First-principles data

crystal	symmetry	system	experiment	method	remark	result
tetragonal ordered Hf0.5Zr0.5O2	P-4m2, No. 115	-1.5% biaxial strain in the (001) plane	-	PBE	-	frequency of the lowest Γ-point optical mode (negative values denote imaginary frequencies) 89.05 cm-1; average ε∞ 5.239
L12 scandium trialuminide	-	-1.5% biaxial strain in the (001) plane	-	PET-OMat-S (machine-learned potential)	-	frequency of the lowest Γ-point optical mode (negative values denote imaginary frequencies) 227.4 cm-1
CaSnO3	R-3	-	-	PBEsol	-	frequency of the lowest Γ-point optical mode (negative values denote imaginary frequencies) 151.8 cm-1; average ε∞ 3.887; directionally averaged long-wavelength refractive index 1.971; refractive index difference ne − no -0.093
trigonal ordered Si0.5Ge0.5	P3m1, No. 156	-	-	GFN1-xTB (tight binding)	-	frequency of the lowest Γ-point optical mode (negative values denote imaginary frequencies) 56.81 cm-1
hexagonal Cu2NiSe3	P-6m2, No. 187	-	-	MACE-MPA-0 (machine-learned potential)	-	frequency of the lowest Γ-point optical mode (negative values denote imaginary frequencies) -96.96 cm-1
monoclinic Zn2GaSc3O8	Cm, No. 8	-	-	SevenNet-l3i5 (machine-learned potential)	-	frequency of the lowest Γ-point optical mode (negative values denote imaginary frequencies) 92.52 cm-1
3R-copper aluminum dioxide	-	+0.8% biaxial strain in the (0001) plane	unstrained CuAlO2 (R-3m): electronic permittivity 3.6 (single crystal, along c, refractive index from interference fringes)	PBEsol	-	frequency of the lowest Γ-point optical mode (negative values denote imaginary frequencies) 152.5 cm-1; average ε∞ 5.599; directionally averaged long-wavelength refractive index 2.366; refractive index difference ne − no -0.340
AlB2-type VB2	P6/mmm	+0.8% uniaxial strain along [1-100]	-	PET-OMat-S (machine-learned potential)	-	frequency of the lowest Γ-point optical mode (negative values denote imaginary frequencies) 448.9 cm-1
rhombohedral ordered AlSe0.5S0.5	R3m, No. 160	-	-	LDA	-	frequency of the lowest Γ-point optical mode (negative values denote imaginary frequencies) 73.45 cm-1
wurtzite aluminium antimonide	-	-	-	PBE	-	frequency of the lowest Γ-point optical mode (negative values denote imaginary frequencies) 47.21 cm-1
Mn3RhN	Pm-3m	at 12 GPa	-	PBE	-	frequency of the lowest Γ-point optical mode (negative values denote imaginary frequencies) -106.5 cm-1
tetragonal BaSnO2	P4mm, No. 99	-	-	r2SCAN+rVV10	-	frequency of the lowest Γ-point optical mode (negative values denote imaginary frequencies) 137.4 cm-1
tetragonal ordered AlAs0.5Sb0.5	P4/mmm, No. 123	at 4 GPa	-	r²SCAN	-	frequency of the lowest Γ-point optical mode (negative values denote imaginary frequencies) -56.04 cm-1
orthorhombic ordered CdS0.75Se0.25	Pmm2, No. 25	+1.6% biaxial strain in the (001) plane, other dimensions held	-	Stillinger-Weber (force field)	-	frequency of the lowest Γ-point optical mode (negative values denote imaginary frequencies) 85.27 cm-1
monoclinic Ga2Al2N3P	Pm, No. 6	-	-	PET-OMAD-S (machine-learned potential)	-	frequency of the lowest Γ-point optical mode (negative values denote imaginary frequencies) 114.5 cm-1
rhombohedral B2NP	R3m, No. 160	-	-	SevenNet-0 (machine-learned potential)	-	frequency of the lowest Γ-point optical mode (negative values denote imaginary frequencies) 264.8 cm-1
trigonal CuZn5O6	P31m, No. 157	-	-	MACE-MPA-0 (machine-learned potential)	-	frequency of the lowest Γ-point optical mode (negative values denote imaginary frequencies) 80.76 cm-1
B2 AuZn	-	+1.5% shear strain between [001] and [110]	-	PBE	-	frequency of the lowest Γ-point optical mode (negative values denote imaginary frequencies) 121.9 cm-1
orthorhombic silicon(IV) selenide	Ibam, No. 72	-1.5% biaxial strain in the (001) plane	-	PBEsol+D3	doubtful: it relaxed to a cell whose proportions differ from the given one's by over 8%	frequency of the lowest Γ-point optical mode (negative values denote imaginary frequencies) 72.77 cm-1
trigonal Ge2Ga2S5	P-3m1, No. 164	-	-	LDA	-	frequency of the lowest Γ-point optical mode (negative values denote imaginary frequencies) -45.44 cm-1
wurtzite GaN	P63mc	+1.5% biaxial strain in the (0001) plane, other dimensions held	unstrained GaN (hexagonal, P63mc): electronic permittivity 5.35 (298 K), refractive index 2.4	r2SCAN+D3(BJ)-ATM	-	frequency of the lowest Γ-point optical mode (negative values denote imaginary frequencies) 143.9 cm-1; average ε∞ 5.528; directionally averaged long-wavelength refractive index 2.351
zinc-blende iron mononitride	-	+1.5% biaxial strain in the (001) plane	-	PET-OMat-S (machine-learned potential)	-	frequency of the lowest Γ-point optical mode (negative values denote imaginary frequencies) 603.8 cm-1
zinc-blende indium monophosphide	F-43m, No. 216	+2.4% shear strain between [110] and [001]	-	PBE	-	frequency of the lowest Γ-point optical mode (negative values denote imaginary frequencies) 280.2 cm-1
In3P2As	Imm2	-	-	PBE+D4	-	frequency of the lowest Γ-point optical mode (negative values denote imaginary frequencies) 53.68 cm-1
cubic MgPt4Sn	F-43m, No. 216	-	-	SevenNet-0 (machine-learned potential)	-	frequency of the lowest Γ-point optical mode (negative values denote imaginary frequencies) -54.04 cm-1
tetragonal yttrium orthoniobate (YNbO4)	I-4m2, No. 119	-	-	MACE-MPA-0 (machine-learned potential)	-	frequency of the lowest Γ-point optical mode (negative values denote imaginary frequencies) -166.3 cm-1
trigonal ordered CdS0.5Se0.5	P3m1, No. 156	-	-	PET-OMat-S (machine-learned potential)	-	frequency of the lowest Γ-point optical mode (negative values denote imaginary frequencies) 39.47 cm-1
trigonal GaBN2	P3m1, No. 156	-	-	optB88-vdW	-	frequency of the lowest Γ-point optical mode (negative values denote imaginary frequencies) 267.5 cm-1
HfSiO4	Cmmm	-	-	PET-OMat-S (machine-learned potential)	-	frequency of the lowest Γ-point optical mode (negative values denote imaginary frequencies) 144.8 cm-1
tetragonal ordered AlAs0.5P0.5	P-4m2, No. 115	-	-	GFN1-xTB (tight binding)	-	frequency of the lowest Γ-point optical mode (negative values denote imaginary frequencies) 85.90 cm-1
Rb2LaLuS4	C2/m	-	-	MACE-MPA-0 (machine-learned potential)	-	frequency of the lowest Γ-point optical mode (negative values denote imaginary frequencies) 62.76 cm-1
SiGe7	Amm2	-	-	PBE	-	frequency of the lowest Γ-point optical mode (negative values denote imaginary frequencies) 58.81 cm-1